In4AlSb3P2 in Cm was studied in r2SCAN+D3(BJ), where its conduction-band effective mass equals 0.05 m₀.

AuSb in Cmcm was studied in DFT-PBEsol, where its volume equals 24 Å³/atom.

Within rSCAN, CsZn2BO3Cl2 in R32 is found to have a hole eff. mass (directional harmonic avg.) of 2.001 m₀.

Experimentally, AuCu (P4/mmm) has a volume of 14.39 Å³/atom (diffraction). Within DFT-PBEsol, AuCu in Pm-3m is found to have a volume of 14 Å³/atom.

Within DFT-r2SCAN, BeNaAgSiSe4 in I-4 (-2.4% [110] uniaxial strain) is found to have a total (electronic + ionic) dielectric constant of 9.

Mg2LaTaO6 in C2/m was studied in MACE-MPA-0 (machine-learned potential), where its bulk modulus B equals 126 GPa.

kesterite Cu2ZnGeS4 in I-4 (+1.5% biaxial strain parallel to (110)) was studied in MACE-MPA-0+D3(BJ) (machine-learned potential) (remark: without LO-TO splitting), where its highest optical phonon frequency at Γ equals 351 cm⁻¹.

Within DFT-PBEsol, BeZnGe2N4 in I-4 is found to have a total (electronic + ionic) dielectric constant of 10.

Within PET-OMat-S (machine-learned potential), Cr2ZnB in P63/mmc is found to have a C44 of 103.5 GPa, a Poisson's ratio (Hill) of 0.259, a polycrystalline longitudinal sound velocity of 6.430 km s⁻¹, a transverse sound velocity vt of the polycrystalline aggregate of 3.666 km s⁻¹ and a ΘD (elastic) of 538.4 K.

Experimentally, ZnGeAs2 (I-42d) has a highest zone-centre phonon of 276 cm⁻¹ (room-temperature micro-Raman). Within DFT-PBEsol, chalcopyrite ZnGeAs2 (remark: without LO-TO splitting) is found to have a highest optical phonon frequency at Γ of 270 cm⁻¹.

Ag2PbGeCl6 in R3 was studied in evGW@r2SCAN, where its calculated minimum vertical band gap equals 5.741 eV.

Mg2Cd3SeS4 in Cm was studied in DFT-r2SCAN (remark: without LO-TO splitting), where its highest optical phonon frequency at Γ equals 348 cm⁻¹.

Pd2NiIn4 in R-3m (lattice parameters set to Pd2NiSn4 values) was studied in DFT-r2SCAN (remark: without LO-TO splitting), where its highest optical phonon frequency at Γ equals 212 cm⁻¹.

Within r2SCAN-L, MgSc2HfN4 in P2/m (+3% [100] uniaxial strain) is found to have a N(E) within ~0.2 eV of EF of 0.019 states/eV per atom.

Within DFT-HSE06, SrZn2 in P4/nmm (lattice parameters set to SrAl2 values) is found to have a calculated band-gap energy of 0.0 eV.

Within HSEsol, ScSn2 in Cmcm is found to have a ΘD (elastic) of 307.2 K.